Simulation summary

Calculations on hexagonal BaCo₃Cu₂ (P6/mmm) with LDA yield a magnetic moment of 0.6 μB/atom. Calculations on orthorhombic SnSe (Pnma) (+1.5% strain applied along the [001] axis) with r2SCANh yield a computed band gap Eg of 1.3 eV. In the lab, unstrained SnSe (orthorhombic Pnma layered) shows a band gap of 0.83 eV (295 K, near-infrared absorption spectroscopy). With MACE-MPA-0 (machine-learned potential), we obtain for trigonal ZrCo₂As₂ (P-3m1) (remark: without LO-TO splitting) a highest Γ-point phonon frequency of 273 cm⁻¹. Calculations on orthorhombic TiMoNiAl₅ (Pmm2) with r²SCAN yield a R(589 nm) of 46.29 %, a RI at 589 nm of 3.261, an extinction coefficient at 589 nm of 2.476, a RI at 193 nm of 1.706 and an extinction coefficient at 193 nm of 3.079. Calculations on monoclinic Hf₂IrSi₂ (C2/m) (at 4 GPa) with GGA-PBEsol yield an atomic volume of 16 A^3/atom. Calculations on tetragonal FeRh₂Zn (P4/mmm) with r2SCAN+rVV10 yield a formation energy of -0.4 eV/atom. Calculations on monoclinic Ag₅SbSe₄ (C2/m) with r²SCAN yield a mean Se-site bond distance (CN = 6) of 2.814 angstrom. With HSE06, we obtain for orthorhombic NbAs (Cmcm) a formation energy of -0.8 eV/atom. With r2SCAN+SOC, we obtain for Ti2PtSiGe (I4/m) an average DOS within approximately ±0.4 eV of the Fermi level of 0.606 states/eV per atom. Calculations on alpha-Ga₄GeO₈ (+1.5% strain applied along the [010] axis) with GGA-PBEsol yield a computed direct band gap of 2.199 eV. With GGA-PBEsol, we obtain for orthorhombic ordered NaIn₀.₅Ga₀.₅Se₂ (Amm2) an atomic volume of 28 A^3/atom. Calculations on Nb2Ir3Ru3 (P-3m1) with MACE-MPA-0 (machine-learned potential) yield an atomic volume of 15 A^3/atom. With r²SCAN, we obtain for trigonal NbW₃S₅Te₃ (P3m1) an average DOS within approximately ±0.4 eV of the Fermi level of 0.270 states/eV per atom. With HSE06+D3, we obtain for GeCl4 (I-42m) (at 6 GPa) a conduction-band effective mass of 0.90 m0. With GGA-PBEsol, we obtain for orthorhombic LaTiAgN (Cmcm) a formation energy of -1.0 eV/atom. With r²SCAN, we obtain for tetragonal ZrTa₂Fe₃ (P4/mmm) an atomic volume of 15 A^3/atom. Calculations on tetragonal Hf₂Ag₅ (I4/mmm) with MS-B86bl yield a computed band gap Eg of 0.0 eV. Calculations on rhombohedral NaBiS₂ (R3m) (R3m configuration, 55% heteroatomic pairs) with PET-OMAD-S (machine-learned potential) yield an atomic volume of 24 A^3/atom. Calculations on stillwellite-type BaBPO₅ with HSE06 yield a computed direct band gap of 7.580 eV and a median energy of optical excitations of 14.98 eV. With r2SCAN-L, we obtain for CaLa2O4 (Fd-3m) an atomic volume of 19 A^3/atom. Calculations on tetragonal Cu₃GaTe₄ (I-42m) (using the Ag₃GaTe₄ cell parameters) with GGA-PBEsol yield a bulk elastic modulus of 25 GPa. With GGA-PBEsol, we obtain for cubic YTiF₆ (Fm-3m) a formation energy of -3.7 eV/atom. With GGA-PBEsol, we obtain for rhombohedral Cu₆Ga (R-3m) an average DOS within approximately ±0.2 eV of the Fermi level of 0.308 states/eV per atom, a second-order elastic constant C11 of 266.4 GPa, a second-order elastic constant C12 of 123.3 GPa, a second-order elastic constant C13 of 84.78 GPa, a second-order elastic constant C33 of 302.3 GPa and a second-order elastic constant C44 of 35.12 GPa. Calculations on rhombohedral Hf₂Pb₂C (R-3m) with HSE06 (remark: without LO-TO splitting) yield a highest Γ-point phonon frequency of 595 cm⁻¹.